Task: estimate the HSE result for In2Ga3P3Bi2 in R3m, #160 (cell parameters taken from In2Ga3As3Bi2).
Answer: N(E) within ~0.2 eV of E_F 0.099 states/eV per atom

Task: estimate the PET-OMat-S (machine-learned potential) result for Ba2ScO3F in P4/nmm, #129 (uniaxially strained by -2.4% along [001]).
Answer: lowest optical phonon frequency at Γ (imaginary shown as negative) 43.70 cm⁻¹

Task: estimate the r²SCAN result for SnHfGe2O7 in C2.
Answer: CBM effective mass 1.50 m_0

Task: estimate the r²SCAN result for BaSr2Si6 in R-3.
Answer: compression modulus 59 GPa

Task: estimate the r2SCAN+D3(BJ)-ATM result for the potassium silver hafnium selenide KAg3HfSe4 in P-43m, #215.
Answer: atomic volume 30 Å3/atom

Q: What does GGA-PBEsol give for Cr3Si in Pm-3n (-2% biaxial strain in the (111) plane)?
A: The N(E) within ~0.2 eV of E_F is 0.642 states/eV per atom, the energy difference ΔE with respect to the unstrained lattice is 15.11 meV/atom and the mean biaxial stress (tension positive) is -11.30 GPa.

Q: What does r²SCAN give for magnesium orthosilicate (Mg2SiO4) in P-3m1, #164 (+1.5% equibiaxial strain in (0001))?
A: The energy difference ΔE with respect to the unstrained lattice is 3.107 meV/atom and the mean biaxial stress (tension positive) is 3.512 GPa.

Q: What does r²SCAN give for GaInAsSb in P3m1 (+0.75% biaxial strain in the (11-20) plane)?
A: The atomic volume is 29 Å3/atom.

Task: estimate the r²SCAN result for MnFePt4Ni4 intermetallic in P2/m, #10 (remark: not the ground state).
Answer: D_calc 14.11 g/cc, average nearest-neighbor distance 2.520 angstrom, lattice parameter a 4.679 angstrom, b 2.695 angstrom, unit-cell edge length c 10.63 angstrom and angle between the a and c axes of the conventional cell 98.46 °

Task: estimate the SevenNet-0 (machine-learned potential) result for IrSn2 intermetallic in Fm-3m, #225.
Answer: heat of formation -0.3 eV atom⁻¹

Task: estimate the HSE result for the indium gallium aluminum antimonide In2GaAlSb4 in P3m1, #156 (remark: without LO-TO splitting).
Answer: ω_max(Γ) 318 cm⁻¹

Task: estimate the SG4 result for Sr3BiBr3 in Pm-3m.
Answer: ε_s 12

Task: estimate the mBEEF result for the cadmium zinc fluoride Cd2ZnF6 in P-3m1, #164 (remark: doubtful).
Answer: reciprocal of the direction-averaged inverse hole effective mass 2.361 m_0

Task: estimate the SevenNet-l3i5 (machine-learned potential) result for tin dioxide (SnO2) in Pbca, #61 (ε_biax = +1.5% in the (001) plane, all other strains zero).
Answer: lowest optical phonon frequency at Γ (imaginary shown as negative) 46.53 cm⁻¹

Task: estimate the Hartree-Fock result for the scandium gallium aluminum nitride ScGaAl2N4 in P3m1, #156 (at 1.5 gigapascals).
Answer: computed bandgap energy 11.3 eV

Q: What does r²SCAN give for the hafnium titanium carbide Hf2TiC3 in I4/mmm, #139?
A: The heat of formation is -1.1 eV atom⁻¹.

Task: estimate the mBEEF result for Hf3ZrSe6Te2 in P2/m (remark: doubtful: it includes the strain energy of another functional's geometry).
Answer: heat of formation -1.3 eV atom⁻¹

Q: What does GGA-PBEsol give for the scandium vanadium oxide Sc3VO6 in R3, #146?
A: The mixing energy relative to V2O3 and Sc2O3 in the R-3c structure is 55.30 meV/atom, the ν (Hill average) is 0.328, the longitudinal wave speed c_L in a polycrystal is 8.362 km/s, the transverse wave speed c_T in a polycrystalline solid is 4.234 km/s and the elastic Debye temperature θ_D is 634.5 K.

Q: What does optB88-vdW give for In3Al2P2Sb3 in R3m, #160 (uniaxially strained by +3% along [1-100])?
A: The computed bandgap energy is 0.0 eV.

Q: What does Tersoff (force field) give for gallium arsenide (GaAs) in P42/mnm, #136 (+3.6% equibiaxial strain in (001))?
A: The atomic volume is 25 Å3/atom.
When unstrained GaAs (F-43m) is measured, the volume is 22.59 Å³/atom (diffraction).

Q: What does HSE give for Li2GeTe3 in Imm2, #44?
A: The atomic volume is 30 Å3/atom.

Q: What does PET-MAD-S 1.6 (machine-learned potential) give for the cesium rubidium selenide Cs3RbSe2 in P-4m2, #115?
A: The atomic volume is 49 Å3/atom.

Q: What does HISS give for Mo5Pt intermetallic in Cmmm, #65?
A: The atomic volume is 15 Å3/atom.

Q: What does MACE-MPA-0 (machine-learned potential) give for the sodium potassium telluride NaKTe in P-62m, #189?
A: The heat of formation is -0.9 eV atom⁻¹.

Task: estimate the r2SCAN+rVV10 result for In4NAs2Bi in R3m.
Answer: computed bandgap energy 0.0 eV

Task: estimate the SevenNet-0 (machine-learned potential) result for V2CGe in C2/m, #12 (remark: doubtful: the cell is unstable against strain in DFT).
Answer: shear modulus (VRH average) 40.76 GPa, VRH Young's modulus 113.5 GPa, ν (Hill average) 0.392, longitudinal wave speed c_L in a polycrystal 5.972 km/s, transverse wave speed c_T in a polycrystalline solid 2.515 km/s and elastic Debye temperature θ_D 369.6 K

Q: What does GGA-PBEsol give for B2Ga2Al3Sb7 in R3m, #160?
A: The shear modulus (VRH average) is 33.22 GPa, the VRH Young's modulus is 84.17 GPa, the elastic stiffness c11 is 102.2 GPa, the elastic stiffness c12 is 37.45 GPa, the elastic stiffness c13 is 32.53 GPa and the elastic stiffness c33 is 134.6 GPa.

Task: estimate the DFT-LDA result for the sodium strontium phosphide NaSrP in F-43m, #216.
Answer: computed bandgap energy 1.4 eV

Task: estimate the GGA-PBEsol result for GeSi3O8 in Cmmm, #65.
Answer: lowest optical phonon frequency at Γ (imaginary shown as negative) 198.6 cm⁻¹, lattice thermal conductivity at room temperature, averaged over x, y and z 44.25 W/mK and average lattice thermal conductivity of the isotopically pure crystal at room temperature 45.99 W/mK

Task: estimate the WC+SOC result for AlB3P2As2 in P3m1, #156 (ε_biax = +2% in the (0001) plane, all other strains zero).
Answer: N(E) within ~0.2 eV of E_F 0.103 states/eV per atom

Task: estimate the DFT-LDA result for O3-NaCoO2 in R-3m (+1% biaxial strain in the (0001) plane).
Answer: computed bandgap energy 0.8 eV

Q: What does PET-OMat-S (machine-learned potential) give for the barium vanadium oxide Ba2V3O9 in P21, #4 (uniaxially strained by +2.25% along [001])?
A: The atomic volume is 16 Å3/atom.
Experiment gives unstrained Ba2V3O9 (P21) a volume of 14.70 Å³/atom (diffraction).